Simulation summary

PBE predicts that anti-NiAs-type NbN (10-10) (10.2 Å film) (remark: doubtful: it includes the strain energy of another functional's geometry) has a surface energy of 2.2 J/m². PBEsol+D3 gives a free-standing 2D crystal of Bi1 Sb3 Se3 Te3 (space group Cm, #8) (1 layer) (remark: doubtful) an ionization potential of 5.5 eV. In experiments on GeS (Pnma), the electron affinity is 4.11 eV (photoemission ionisation energy minus band gap). revPBE predicts that a free-standing 2D crystal of orthorhombic GeS (3 layers) has an electron affinity of 3.4 eV. PBEsol predicts that Cd1 Na2 Se4 Sn1 (010) (space group C2/m, #12) (6.0 Å film) has a mean distance to the nearest neighbour of 2.648 Å, a distance between the film's outermost nuclei of 4.461 Å and a shortest distance between two atoms of 2.459 Å. PBEsol predicts that the (10-10) surface of HfZr2N3 (space group P-3m1) (8.3 Å film) has a density of states within about 0.2 eV of the Fermi level of 0.510 states/eV per atom. PBE gives a neutral Ge vacancy in GeSi3 (space group P3m1) (36-atom cell, Ge-rich) a defect formation energy of 3.0 eV. HSE06 gives the (100) surface of MgCd4S4Te (space group I-4m2) (8.6 Å film) an ionization potential of 5.8 eV. Measurements on Ge (Fd-3m) find a volume of 22.63 Å³/atom (298 K, diffraction). PET-OMat-S (machine-learned potential) gives Ge (space group Cmcm) a volume of 24 Å³ per atom. HSE06 predicts that an Au atom occupying a Pt lattice site in I2 Pt1 (space group P-1, #2) (1 in 12) has a calculated gap between filled and empty levels of 0.529 eV and a largest spin moment on one atom of 0.192 μB. LAK predicts that an In atom occupying an Al lattice site (next to 8 Al and 4 Cu) in Al2 Cu1 (space group P2/m, #10) (1 in 24) (remark: doubtful: it includes the strain energy of another functional's geometry) has a substitution energy of 1.2 eV. HSE06 predicts that Al1 N4 Sc3 (11-20) (space group R-3m, #166) (6.2 Å film) has a calculated band gap of 2.3 eV. PBE gives a N atom occupying a C lattice site (next to 4 Si) in C2 Si1 Ta1 (space group P6_3mc, #186) (4.17% N) a lattice constant a of 3.224 Å, a lattice constant c of 21.96 Å, a mean distance from the doped site to its 4 nearest neighbours of 1.981 Å and a change in volume per atom of -0.455 %. PBEsol gives a Bi atom occupying a Si lattice site (next to 4 C) in C2 Ge1 Si2 Sn1 (space group P3m1, #156) (1 in 8) a substitution energy of 2.1 eV. PBEsol gives Ge1 Ni1 Pt1 (space group Pmmn, #59) a calculated band gap of 0.0 eV. r2SCAN predicts that Al3 Cu2 Ir1 (010) (space group Cmmm, #65) (12.5 Å film) has a work function of 4.9 eV. revPBE gives Bi1 In1 Ni6 Sb1 Sn1 (space group Pmm2, #25) a density of states within about 0.4 eV of the Fermi level of 0.533 states/eV per atom. vdW-DF-cx gives Na4 S5 Se1 (space group Cm, #8) (remark: doubtful) a hole mass (harmonic mean over directions) of 1.391 m_e. HSE06 gives S1 Se7 W4 (space group P3m1, #156) a calculated widest gap near the Fermi level of 1.275 eV and a calculated gap between filled and empty levels of 1.275 eV. r2SCAN gives Bi2 Ca1 (001) (space group Cmcm, #63) (4.5 Å film) a mean distance to the nearest neighbour of 3.077 Å, a distance between the film's outermost nuclei of 2.755 Å and a shortest distance between two atoms of 2.950 Å. PBE predicts that C3 Ge2 Si3 (space group Cmm2, #35) has a density of 4.044 g/cm³, a mean distance to the nearest neighbour of 2.024 Å, a lattice constant a of 6.704 Å, a lattice constant b of 6.812 Å, a lattice constant c of 4.775 Å and a mean distance from Si to its 4 nearest neighbours of 2.096 Å. HSE06+D3(BJ) gives Bi3 Sb1 Se1 Te5 (space group Cm, #8) a calculated smallest direct gap of 0.896 eV. In experiments on bulk Ag3Sn (Pmmn), the band gap is 0 eV (a metal, no gap). RPBE predicts that ε-Ag3Sn (100) (space group Pmmn, #59) (9.8 Å film) has a calculated band gap of 0.0 eV. HSE06@PBE predicts that a neutral vacant S site (3-fold site) in S4 Sn1 Sr2 (space group Ama2, #40) (28-atom cell) has a calculated widest gap near the Fermi level of 2.912 eV and a calculated gap between filled and empty levels of 2.912 eV. PBEsol gives a neutral vacant Al site in D019 YAl3 (24-atom cell, Al-rich) a defect formation energy of 1.7 eV.